SnAu₂BaSeS₃ in P1
functional: GGA-PBEsol
volume per atom: 26.1 Å3/atom

InGa5Sb3As3 in Pmm2
functional: GGA-PBEsol
Debye characteristic temperature from elastic data: 265.4 K

Cu₃Co₂Hf₃ in P6̄2m
functional: AM05
remark: doubtful: it includes the strain energy of another functional's geometry
heat of formation: -0.22 eV/atom

HgCu₂GeSe₃Te in Cm
functional: r²SCAN
volume per atom: 24.6 Å3/atom

TaCs₃O₄ in Imm2
functional: GGA-PBEsol
CBM effective mass: 0.49 m0

B20 CoSi
functional: PET-OMAD-S (machine-learned potential)
B_0: 226 GPa
measured: bulk modulus 207 GPa

MoLi₄Cs₂O₆ in P3̄m1
functional: HSE
volume per atom: 13.2 Å3/atom

RhCu in P3m1, at 2 GPa
functional: WC
electronic DOS in a window of about ±0.2 eV centered on the Fermi energy: 1.060 states/eV per atom
mean Fermi velocity ⟨v_F⟩: 3.355 10⁵ m/s